DFT results

We ran HSE06 on Ga5AlN6 (space group R3) and found that its calculated largest eigenvalue gap in the neighborhood of the Fermi level is 3.589 eV and its calculated occupied-unoccupied gap is 3.589 eV. When cubic K$_2$MgZnF$_6$ (space group Fm$\bar{3}$m, no. 225) is calculated with r2SCAN+D3(BJ), the polycrystalline shear wave velocity is 3.546 km/s and the θ$_D$ from the mean sound velocity is 502.4 K. We ran HSE06 on a (11$\bar{2}$0) slab of trigonal In$_2$NP (space group P3m1, no. 156) (thickness t = 5.8 Å) and found that its calculated bandgap energy is 1.3 eV. When a (100) slab of tetragonal YIr$_2$Si$_2$ (space group I4/mmm, no. 139) (thickness t = 10.0 Å) is calculated with r2SCAN, the calculated bandgap energy is 0.0 eV. In experiments on bulk YIr2Si2 (P4/nmm), the band gap is 0 eV (a metal, no gap). We ran LDA on a (0001) slab of rhombohedral elemental bismuth (space group R$\bar{3}$m, no. 166) (thickness t = 11.5 Å) and found that its mean nearest-neighbour distance is 3.049 Å, its slab thickness between the outermost nuclei is 9.358 Å and its shortest interatomic distance is 3.048 Å. When Ti2WNbO8 (space group Cm, #8) is calculated with PET-MAD-S 1.6 (machine-learned potential), the incompressibility is 160 GPa. We ran PBEsol on In2Ga3PAs4 (space group I-4m2) and found that its cell volume per atom is 24 Å3/atom. We ran PBEsol on a (11$\bar{2}$0) slab of trigonal PtNiAl$_3$ (space group P3m1, no. 156) (thickness t = 4.1 Å) and found that its work function Φ is 4.6 eV. When cubic Li$_4$Zn$_4$As$_3$P (space group P$\bar{4}$3m, no. 215) is calculated with LAK (remark: doubtful: it includes the strain energy of another functional's geometry), the ΔE$_{mix}$ vs. F$\bar{4}$3m LiZnP and F$\bar{4}$3m LiZnAs is 2.308 meV/atom. When a (100) slab of tetragonal AgCoAl (space group I4mm, no. 107) (thickness t = 5.8 Å) is calculated with PBEsol, the work function Φ is 4.3 eV. We ran PBE on Te substituting for S (next to 3 Mo) in WMoS2Se2 (space group P3m1) (1 in 8) (remark: doubtful: it includes the strain energy of another functional's geometry) and found that its energy of substitution is 0.9 eV. We ran PBEsol on a neutral In vacancy in NiIn2 (space group Fm-3m) (24-atom cell, Ni-rich) and found that its formation energy E$_f$ is 1.8 eV. We ran PBE on a sheet of Cr2ICl5 and found that its highest spin magnetic moment among all atomic sites is 2.898 Bohr magnetons. When a two-dimensional crystal of Ga$_2$SeS is calculated with LDA (remark: doubtful), the ionization energy is 6.0 eV. We ran PBE on a (11$\bar{2}$0) slab of hexagonal TiMoN$_2$ (space group P$\bar{6}$m2, no. 187) (thickness t = 8.6 Å) and found that its calculated bandgap energy is 0.0 eV. When a (0001) slab of hexagonal Mn$_3$Sn (space group P6$_3$/mmc, no. 194) (thickness t = 4.3 Å) is calculated with PBE, the calculated bandgap energy is 0.0 eV. When bulk Mn3Sn (P63/mmc) is measured, the band gap is 0 eV (a metal, no gap). We ran WC on a (10$\bar{1}$0) surface slab of manganese monoantimonide (MnSb) (slab thickness of about 10 Å) and found that its magnetization M is 1.6 Bohr magnetons per atom. When a sheet of Ga2TeSe (space group R3m) (1 layer) is calculated with r2SCAN+D3(BJ) (remark: doubtful), the electron affinity χ is 3.6 eV. We ran PBEsol on the (010) surface of CdZn3O4 (space group Cm) (6.6 Å film) and found that its calculated direct gap E$_g$,dir is 1.143 eV. Experimentally, CdZn3O4 (alloy, P63mc) has a band gap of 2.46 eV (film, near-band-edge luminescence). When Pb2LaNbS6 (space group Pmm2) is calculated with PBE (remark: doubtful: it includes the strain energy of another functional's geometry), the ΔE$_f$ is -0.9 eV/atom. We ran PBE on a (001) slab of rock-salt titanium(III) nitride (space group Fm$\bar{3}$m, no. 225) (thickness t = 12.8 Å) and found that its calculated bandgap energy is 0.0 eV. When bulk TiN (rock-salt (B1), Fm-3m) is measured, the band gap is 0 eV (a metal, no gap). When monoclinic In$_2$GaAl$_2$Sb$_5$ (space group Cm, no. 8) is calculated with PET-OMat-S (machine-learned potential), the polycrystalline longitudinal elastic wave velocity v$_l$ is 3.878 km/s, the polycrystalline shear wave velocity is 2.177 km/s and the θ$_D$ from the mean sound velocity is 225.9 K. We ran PBEsol on NaCl-type erbium monoarsenide (remark: not the ground state) and found that its magnetization M is 1.4 Bohr magnetons per atom. When a (0001) slab of hexagonal Ti$_3$Ag (space group P6$_3$/mmc, no. 194) (thickness t = 7.2 Å) is calculated with LDA, the work function Φ is 4.5 eV. When rhombohedral ZrVN$_2$ (space group R$\bar{3}$m, no. 166) is calculated with PET-MAD-S 1.6 (machine-learned potential), the cell volume per atom is 10 Å3/atom. When hexagonal TiPdGe (space group P$\bar{6}$2m, no. 189) is calculated with PBE, the ΔE$_f$ is -0.7 eV/atom. When the neutral Va$_{Sb}$ defect in cubic Pd$_2$SbHg (space group Fm$\bar{3}$m, no. 225) (32-atom supercell) is calculated with LDA, the density of states within about 0.4 eV of the Fermi energy is 0.393 states/eV per atom. When the neutral Va$_{C}$ defect in hexagonal Si$_5$C (space group P$\bar{6}$m2, no. 187) (36-atom supercell) is calculated with LAK, the density of states within about 0.4 eV of the Fermi energy is 0.193 states/eV per atom. When the Ag$_{Cu}$ defect in lautite (CuAsS) (substituted fraction x = 1/8) is calculated with r2SCAN, the density of states within about 0.4 eV of the Fermi energy is 0.076 states/eV per atom. When a (110) slab of half-Heusler yttrium platinum bismuth (thickness t = 11.9 Å) is calculated with PBEsol, the work function Φ is 3.7 eV. We ran LDA on the (11-20) surface of GaAlP2 (space group P3m1) (9.6 Å film) and found that its ionization energy is 5.8 eV. When ZnSnAsP (space group Cc) is calculated with HSE06 (remark: doubtful: it includes the strain energy of another functional's geometry), the ΔE$_{mix}$ vs. I$\bar{4}$2d ZnSnAs$_2$ and I$\bar{4}$2d ZnSnP$_2$ is 2.675 meV/atom.